Crystal & Space group & System & Method & Remark & Result & experiment \\
\hline
clausthalite (lead selenide) & - & (001) slab, d$_{slab}$ = 12.4 Å & HSE06@PBE & - & valence band maximum below the vacuum level 4.78 eV & - \\
B2 ruthenium aluminide & - & - & AM05 & - & calculated band-gap energy 0.00 eV & band gap 0 eV (metallic, no gap) \\
LiFeAs (lithium iron arsenide) & - & (100) film, ~8 Å thick & DFT (PBE) & - & E$_{vac}$ − E$_F$ 4.12 eV & - \\
rutile-type zirconia & - & Hf substituting for Zr ($\mathrm{Hf_{Zr}}$), on 1 of 8 sublattice sites & HSE06@PBE & - & calculated largest E$_g$ near the Fermi energy 5.602 eV; calculated energy gap between occupied and unoccupied states 5.602 eV & undoped ZrO2 (phase not stated): band gap 5.8 eV (indirect) \\
W$_2$Mo & #164 & - & MACE-MPA-0 (machine-learned potential) & - & volume 15.9 Å^3/atom & - \\
LuLaTe$_6$ & #38 & sheet, number of layers: 1 & PBE+D3(BJ) & - & mean NN distance 3.108 Å; vertical distance between the top and bottom atoms 9.197 Å; cell length a 4.319 Å & - \\
RuRh$_5$ & #12 & - & DFT (PBEsol) & - & formation energy from the elements 0.01 eV/atom & - \\
PbCd$_4$S$_5$ & #12 & - & LAK & - & calculated band-gap energy 1.35 eV & - \\
PtPI & P3m1 & sheet, 1 layer & PW91 & doubtful & EA 3.88 eV & - \\
RbCOF$_3$ (rubidium trifluoromethoxide) & #14 & - & r2SCAN+D3(BJ) & - & calculated largest E$_g$ near the Fermi energy 7.261 eV; calculated energy gap between occupied and unoccupied states 7.261 eV & - \\
MgGeSi$_2$O$_6$ & #146 & sheet, number of layers: 1 & MS2 & doubtful: it includes the strain energy of another functional's geometry & formation energy from the elements -2.26 eV/atom & - \\
MoTa$_2$VO$_8$ & #8 & - & SevenNet-0 (machine-learned potential) & - & volume 13.9 Å^3/atom & - \\
In3Al2GaN6 & Cm & - & DFT (PBE) & - & crystallographic density D$_x$ 5.728 g/cm^3; mean NN distance 1.982 Å; cell length a 12.47 Å; cell length b 3.344 Å; unit-cell edge length c 7.943 Å; interaxial angle β in the conventional cell 104.9 ° & - \\
ScAlN$_2$ & #166 & (11-20) slab, d$_{slab}$ = 6.1 Å & DFT (PBE) & - & valence band maximum below the vacuum level 4.04 eV & - \\
rhombohedral Bi2Se3 & R-3m & sheet, 1 layer & DFT (LDA) & - & valence band maximum below the vacuum level 6.14 eV & - \\
MoSSe & #187 & P substituting for Se ($\mathrm{P_{Se}}$), on 1 of 8 sublattice sites & DFT (LDA) & doubtful & net spin magnetization integrated over the cell 0.000 Bohr magnetons; max. atomic spin moment m$_s$ 0.000 Bohr magnetons & - \\